Simulation summary

cubic AlN (space group F-43m), biaxially strained by +1.5% in the (111) plane by GW (G0W0 from PBEsol) => calculated minimum direct band gap 5.388 eV; vs expt.: AlN (F-43m): smallest direct gap = 5.93 eV (film, spectroscopic ellipsometry)